compound	space group	case	functional	remark	result	expt.
BaCdBiH	P4/nmm, #129	lattice parameters set to BaCdBiF values	PBEsol	doubtful: the gap is so narrow that the bands may be crossed or inverted	calculated minimum direct band gap 0.118 eV	-
Cd4HgTe2Se3	Cm, #8	-1.5% (100) biaxial strain	HSE06	-	calculated minimum direct band gap 0.566 eV	-
WMo3S7Te	P3m1, #156	-	BEEF-vdW	-	calculated minimum direct band gap 0.983 eV	-
δ-VPO5	-	uniaxially strained by +1% along [001]	HSE06	-	calculated minimum direct band gap 3.405 eV; hole effective mass mh* harmonically averaged over directions 4.581 m_e	-
Ga6BN2As5	Cm, #8	-	mBEEF	-	calculated minimum direct band gap 0.432 eV	-
orthorhombic tridymite (SiO2)	C2221, #20	+5.4% [001]/[100] shear strain	PBEsol	-	calculated minimum direct band gap 5.611 eV	unstrained SiO2 (P42/mnm): optical gap = 8.75 eV (single crystal, 290 K, optical absorption threshold)
CClAs	I4mm, #107	-	revTPSS	-	calculated minimum direct band gap 3.393 eV	-
Cd2HgS2Te	Cm, #8	under 3 GPa pressure	optB86b-vdW	doubtful: the gap is so narrow that the bands may be crossed or inverted	calculated minimum direct band gap 0.075 eV	-
MgAg2GeSe4	I-42m, #121	-	revM06	-	calculated minimum direct band gap 2.724 eV	-
Al2Ti2O7	C2/c, #15	-	sX-LDA	-	calculated minimum direct band gap 5.442 eV	-
delafossite CuGaO2	-	+3.38% [1-100]/[0001] shear strain	PBEsol	-	calculated minimum direct band gap 1.648 eV	unstrained CuGaO2 (Pna21): band gap = 1.47 eV (powder, diffuse reflectance absorption edge)
CuInI4	C2/m	at 2 GPa	r2SCAN+D3(BJ)	-	calculated minimum direct band gap 0.366 eV	-
CsNa2P	Fm-3m	-	QSGW	-	calculated minimum direct band gap 2.552 eV	-
CuAg3Cd2Ge2S2Te6	P1, #1	under 8 GPa pressure	HSE06	-	calculated minimum direct band gap 1.359 eV	-
Zr4Pt4SnGeSi2	Pm	-	PBE0-1/3	-	calculated minimum direct band gap 2.586 eV	-
3R-MoSe2	R3m, #160	-	r2SCAN+D3(BJ)	-	calculated minimum direct band gap 1.562 eV	MoSe2 (2H, P63/mmc): smallest direct gap = 1.69 eV (single crystal, 77 K, A exciton series limit, E perpendicular to c, exciton absorption series)
ordered HgS0.125Se0.875	P3m1, #156	lattice parameters set to Cd8SSe7 values	PBE0	doubtful: the k-mesh, or the interpolation on it, may be too coarse	calculated minimum direct band gap 0.336 eV	-
SnGeSSe3	P21/m	-	HSE06+D3	-	calculated minimum direct band gap 1.118 eV	-
ε-In2S3	-	uniaxially strained by +1% along [11-20]	HSE06	-	calculated minimum direct band gap 1.668 eV; E(ε) − E(0) 0.549 meV per atom; uniaxial stress (tension positive) 0.826 GPa	unstrained In2S3 (β, I41/amd): smallest direct gap = 2.03 eV (300 K, optical)
PbTi3O7	P21/m, #11	uniaxially strained by +1.5% along [010]	B1WC	-	calculated minimum direct band gap 3.605 eV	-
AlGaTe2	Cm	-3% biaxial strain in the (001) plane	DD-r2SCANH	-	calculated minimum direct band gap 2.542 eV	-
C22H16N2	P21/c, #14	under 1 GPa pressure	rVV10	-	calculated minimum direct band gap 1.901 eV	-
C12H24N2S2	P-1, #2	-	HSE06+D3	-	calculated minimum direct band gap 3.188 eV	-
InGa2TeSe2	P3m1	-	HSE06+D3	-	calculated minimum direct band gap 0.980 eV	-
B3AlP3As	Pmm2	-	SCAN+rVV10	-	calculated minimum direct band gap 0.297 eV	-
Cd2Zn2Se3Te	C2	-0.5% biaxial strain in the (001) plane	evGW0@r2SCAN	-	calculated minimum direct band gap 1.851 eV	-
Cs2CdSe2	Ibam, #72	lattice parameters set to Cs2CdS2 values	HSE06	-	calculated minimum direct band gap 3.202 eV	-
AuScO2	R-3m	on the lattice of AgScO2	PBEsol	-	calculated minimum direct band gap 1.801 eV	-
C20H12I2N4O4	Cc	-	HSE06+D3(BJ)	-	calculated minimum direct band gap 2.030 eV; hole effective mass mh* harmonically averaged over directions 1.379 m_e	-
SO2	Aea2, #41	-	evGW0@r2SCAN	-	calculated minimum direct band gap 8.172 eV	-
C14H14N4O6	P-1, #2	+2.4% [010] uniaxial strain, lateral dimensions fixed	HSE06+D3	-	calculated minimum direct band gap 3.476 eV; E(ε) − E(0) 0.682 meV per atom; uniaxial stress (tension positive) 1.446 GPa	-
LiTaSe2	P63/mmc	on the lattice of LiTaS2	HSE06@PBE	-	calculated minimum direct band gap 2.170 eV	-